Simulation summary

r2SCAN run on hexagonal CdS, at 3 GPa finished: volume = 24 Å³ per atom [experiment: CdS (P63mc) at ambient pressure: volume 25.12 Å³/atom (diffraction)]
r2SCAN run on ordered Zn0.5Hg0.5Se (Cm, no. 8), uniaxial strain ∥ [001]: +1% finished: volume = 26 Å³ per atom
HISS run on Au2AgZn (P4/mmm, no. 123), at 6 GPa finished: volume = 16 Å³ per atom
HSE06 run on Zr2CSi (P6_3/mmc, no. 194) finished: volume = 16 Å³ per atom
r²SCAN+D3(BJ) run on ordered SrS0.25Se0.75 (R-3m, no. 166) finished: volume = 29 Å³ per atom
PET-OMAD-S (machine-learned potential) run on ReRh3 (P6_3/mmc, no. 194) finished: volume = 14 Å³ per atom
PBEsol run on ordered NaIn0.5Ga0.5Te2 (I-42m, no. 121) finished: volume = 36 Å³ per atom
HSE06 run on Ta2TiW3 (Cmmm) finished: volume = 17 Å³ per atom
PET-MAD-S 1.6 (machine-learned potential) run on B3N2P (I-4m2), at 3 GPa finished: volume = 8 Å³ per atom
PET-OMat-S (machine-learned potential) run on KLuIn2Br6 (R3, no. 146) finished: volume = 39 Å³ per atom
PET-OMAD-S (machine-learned potential) run on ordered Mg0.25Cd0.25Hg0.5Te (I-42m, no. 121) finished: volume = 34 Å³ per atom
r2SCAN run on RhSn2 (I4/mcm, no. 140), +3% (110) biaxial strain finished: volume = 20 Å³ per atom [experiment: unstrained RhSn2 (I4/mcm): volume 19.37 Å³/atom (diffraction)]
PBEsol run on YRhCoP2 (I-4m2, no. 119) (remark: not the ground state) finished: volume = 14 Å³ per atom
r2SCAN run on MgHgSiGeP4 (I-4) finished: volume = 22 Å³ per atom
PBEsol run on NiAl2 (P2_1/m, no. 11) finished: volume = 13 Å³ per atom
GAM run on MgCuAl (Imma, no. 74) finished: volume = 16 Å³ per atom